ordered Hf₀.₅Ti₀.₅O₂ (P2₁2₁2), neutral hafnium-on-titanium antisite defect (Hf_Ti), supercell size: 24 atoms
functional: PBEsol
calculated largest gap near EF: 2.985 eV
calculated gap between the highest occupied and lowest unoccupied levels: 2.985 eV
measured: Hf0.5Ti0.5O2 (orthorhombic, Pbcn): optical gap = 3.42 eV (film, annealed, indirect allowed transition, XPS Hf:Ti 0.38:0.62, optical absorption)

strontium hydride bromide (P4/nmm), neutral bromine vacancy (V_Br), supercell size: 24 atoms
functional: HSE06@PBE
calculated largest gap near EF: 3.133 eV
calculated gap between the highest occupied and lowest unoccupied levels: 0.744 eV
net spin magnetic moment per cell: 1 μB
maximum spin magnetic moment on a single atom: 0.021 μB

rutile zinc fluoride (P4₂/mnm)
functional: r2SCAN
calculated largest gap near EF: 4.201 eV
calculated gap between the highest occupied and lowest unoccupied levels: 4.201 eV
measured: band gap = 7.0 eV

Hf₃GeO₈ (P4̄3m), neutral hafnium vacancy (V_Hf), supercell size: 24 atoms
functional: WC
calculated largest gap near EF: 4.009 eV
calculated gap between the highest occupied and lowest unoccupied levels: 0.000 eV

Ga2AlAs3 (Cm)
functional: MS2
calculated largest gap near EF: 1.446 eV
calculated gap between the highest occupied and lowest unoccupied levels: 1.446 eV

ordered AlP₀.₅As₀.₅ (P4̄m2)
functional: HSE06@PBE
calculated largest gap near EF: 1.913 eV
calculated gap between the highest occupied and lowest unoccupied levels: 1.913 eV

ordered WS₀.₅Se₁.₅ (P3m1), chlorine replacing sulfur (Cl_S), substituted fraction x = 1/4
functional: r2SCAN+rVV10
calculated largest gap near EF: 0.725 eV
calculated gap between the highest occupied and lowest unoccupied levels: 0.000 eV

SrAlGeH (P3m1), neutral Al vacancy, 36-atom cell
functional: PBEsol
calculated largest gap near EF: 0.630 eV
calculated gap between the highest occupied and lowest unoccupied levels: 0.000 eV

defect chalcopyrite mercury thiogallate (I4̄)
functional: PBE0@PBE
calculated largest gap near EF: 3.175 eV
calculated gap between the highest occupied and lowest unoccupied levels: 3.175 eV
measured: band gap = 2.84 eV

AgLiO (P4̄2m)
functional: HSEsol
calculated largest gap near EF: 1.915 eV
calculated gap between the highest occupied and lowest unoccupied levels: 1.915 eV

ordered Sn₁.₅Si₁.₅N₄ (Pm)
functional: r2SCAN
calculated largest gap near EF: 1.940 eV
calculated gap between the highest occupied and lowest unoccupied levels: 1.940 eV

In₃P₂As (P3m1), cadmium replacing indium (Cd_In) (next to 3 As and 1 P), substituted fraction x = 1/12
functional: HSE06+D3(BJ)
calculated largest gap near EF: 0.634 eV
calculated gap between the highest occupied and lowest unoccupied levels: 0.000 eV

Al₄GaInN₆ (Cm), neutral interstitial copper (Cuᵢ), supercell size: 36 atoms
functional: PBE
calculated largest gap near EF: 1.800 eV
calculated gap between the highest occupied and lowest unoccupied levels: 0.000 eV

antimony selenoiodide (Pnma), lead replacing antimony (Pb_Sb), 25% Pb doping
functional: PBE+D3(BJ)
calculated largest gap near EF: 1.214 eV
calculated gap between the highest occupied and lowest unoccupied levels: 0.000 eV
measured: undoped SbSeI (Pnma): band gap = 1.66 eV (indirect)

Al₃As₂Sb (I4̄m2), neutral aluminum self-interstitial (Alᵢ), supercell size: 30 atoms
functional: LAK
calculated largest gap near EF: 0.944 eV
calculated gap between the highest occupied and lowest unoccupied levels: 0.000 eV

HfSSe (P2₁/m), neutral selenium vacancy (V_Se), supercell size: 24 atoms
functional: PBE+D3(BJ)
calculated largest gap near EF: 1.065 eV
calculated gap between the highest occupied and lowest unoccupied levels: 0.000 eV

SrCdZnAs2 (P3m1)
functional: r2SCAN
calculated largest gap near EF: 0.591 eV
calculated gap between the highest occupied and lowest unoccupied levels: 0.591 eV

ordered Sb₂S₀.₅Te₂.₅ (P1), neutral antimony vacancy (V_Sb) (site 1 of 4), supercell size: 30 atoms
functional: PBE+D3(BJ)
calculated largest gap near EF: 0.442 eV
calculated gap between the highest occupied and lowest unoccupied levels: 0.000 eV

HfSiC2 (R3m), La substituting for Hf, 1 in 7
functional: PBEsol
remark: doubtful
calculated largest gap near EF: 0.623 eV

Al₂GaInO₆ (R3), neutral gallium-on-aluminum antisite defect (Ga_Al) (site 2 of 2), supercell size: 40 atoms
functional: PBE
calculated largest gap near EF: 2.886 eV
calculated gap between the highest occupied and lowest unoccupied levels: 2.886 eV

BN (Fmm2), under +0.75% of biaxial strain in the (010) plane
functional: HSE06@PBE
calculated largest gap near EF: 4.561 eV
calculated gap between the highest occupied and lowest unoccupied levels: 4.561 eV
measured: unstrained BN (hexagonal, P63/mmc): band gap = 6.4 eV (approximate)

Rb2ClI (P4/mmm), Se substituting for Cl, 1 in 8
functional: HSE06@PBE
calculated largest gap near EF: 2.820 eV
calculated gap between the highest occupied and lowest unoccupied levels: 1.608 eV
net spin magnetic moment per cell: 1 μB
maximum spin magnetic moment on a single atom: 0.312 μB

monoclinic hafnium oxide (P2₁/c)
functional: HSE06
calculated largest gap near EF: 5.692 eV
calculated gap between the highest occupied and lowest unoccupied levels: 5.692 eV
measured: band gap = 5.8 eV (monoclinic)

iron antimonate (Cmmm), neutral oxygen vacancy (V_O) (next to 2 Fe and 1 Sb), supercell size: 24 atoms
functional: r2SCAN
calculated largest gap near EF: 1.122 eV
calculated gap between the highest occupied and lowest unoccupied levels: 1.122 eV

Sc3Zn2InO8 (Cm), neutral O vacancy (site 5 of 8), 28-atom cell
functional: r2SCAN
calculated largest gap near EF: 1.860 eV
calculated gap between the highest occupied and lowest unoccupied levels: 1.860 eV

Zn₂MgO₃ (Pmm2), neutral oxygen vacancy (V_O) (site 2 of 4), supercell size: 24 atoms
functional: r2SCAN
calculated largest gap near EF: 1.907 eV
calculated gap between the highest occupied and lowest unoccupied levels: 1.907 eV
measured: Zn2MgO3 (alloy, P63mc): band gap = 3.99 eV (film, optical transmission)

Zn₅MgO₆ (P3m1), nitrogen replacing oxygen (N_O) (site 3 of 6), 16.7% N doping
functional: r2SCAN+D3(BJ)
calculated largest gap near EF: 0.266 eV
calculated gap between the highest occupied and lowest unoccupied levels: 0.000 eV

Zn₅HgSe₂Te₄ (P3m1), arsenic replacing selenium (As_Se) (next to 3 Hg and 1 Zn), substituted fraction x = 1/6
functional: rSCAN
calculated largest gap near EF: 0.750 eV
calculated gap between the highest occupied and lowest unoccupied levels: 0.000 eV

MoWS₂Se₂ (P3m1), tellurium replacing selenium (Te_Se) (site 1 of 4), substituted fraction x = 1/16
functional: HSE06@PBE
calculated largest gap near EF: 1.146 eV
calculated gap between the highest occupied and lowest unoccupied levels: 1.146 eV
measured: MoWS2Se2 (alloy, P63/mmc): optical gap = 1.74 eV (nanostructure, UV-Vis absorbance)

Na5AuO2S (P4/mmm)
functional: PBE0@PBE
calculated largest gap near EF: 3.999 eV
calculated gap between the highest occupied and lowest unoccupied levels: 3.999 eV

ordered Sc₀.₆Al₀.₄N (R3̄m), zinc replacing aluminum (Zn_Al), substituted fraction x = 1/8
functional: PBE
calculated largest gap near EF: 0.632 eV
calculated gap between the highest occupied and lowest unoccupied levels: 0.000 eV

AlGaO₃ (Cm)
functional: HSE06@PBE
calculated largest gap near EF: 4.671 eV
calculated gap between the highest occupied and lowest unoccupied levels: 4.671 eV
measured: AlGaO3 (alloy, R-3c): band gap = 6.45 eV (film, XPS energy-loss onset)